SrLaMgSbO6 [P21, monoclinic] / r²SCAN / density ρ: 6.14 g/cm³ / formation energy with respect to competing phases: -44 meV per atom / cohesive energy: 5.57 eV/atom
Ag2AlO2 [P-3m1, trigonal] / r²SCAN / density ρ: 7.44 g/cm³ / cohesive energy: 4.72 eV/atom / N(E_F): 0.085 per eV per atom
CaMnSi [P4/nmm, tetragonal] / r2SCAN+rVV10 / formation enthalpy: -0.53 eV/atom
ordered Mg0.5Cd0.5Co4B4 [P21/m, monoclinic] / r²SCAN / formation enthalpy: -0.22 eV/atom
Zn2Al [P4/nmm, tetragonal] / r²SCAN / formation enthalpy: 0.02 eV/atom
MoTc2Si [P4/mmm, tetragonal] / a learned potential, on a structure that the potential relaxed and DFT didn't / V_MLIP (MLIP-relaxed geometry, not DFT-relaxed): 13.82 Å³/atom / energy of formation ΔE_f from a machine-learned interatomic potential at the geometry optimized with that potential rather than DFT: -0.234 eV/atom / ΔE_MLIP vs. competing phases (MLIP-relaxed, not DFT-relaxed): 76 meV per atom
MgAl2SiC3 [Pnma] / r²SCAN / density ρ: 3.08 g/cm³ / cohesive energy: 5.38 eV/atom
(150)-oriented Ti2Si surface [Immm, orthorhombic] / r²SCAN / surface energy γ: 2.01 J/m^2
(112)-oriented Ni4Pt7 surface [P-1, triclinic] / r²SCAN / surface energy γ: 1.70 J/m^2
Sr3SnF2 [Cmcm, orthorhombic] / r2SCAN+rVV10 / bulk elastic modulus: 37 GPa
CuP2 [P21/c, monoclinic] / DD-r2SCANH with spin-orbit coupling / calculated energy band gap: 1.33 eV [experimental value: band gap 1.51 eV (optical absorption edge at room temperature)]
ordered BeGeAs1.5P0.5 [C2, monoclinic] / HSE06 / calculated energy band gap: 1.33 eV
Y2Pd [I4/mcm], (312) surface / r²SCAN / surface energy γ: 1.00 J/m^2
Ca2Au3Sb [Pmm2, orthorhombic] / r²SCAN / rigidity modulus: 25 GPa / tensile modulus: 67 GPa
Li2Mo3Te4 [P-1, triclinic], non-spin-polarized / r2SCAN+rVV10 / formation enthalpy: -0.55 eV/atom
Ba6AgS5 [C2/m, monoclinic] / r2SCAN+rVV10 / density ρ: 4.54 g/cm³ / formation energy with respect to competing phases: 81 meV per atom / cohesive energy: 4.66 eV/atom / N(E_F): 0.61 per eV per atom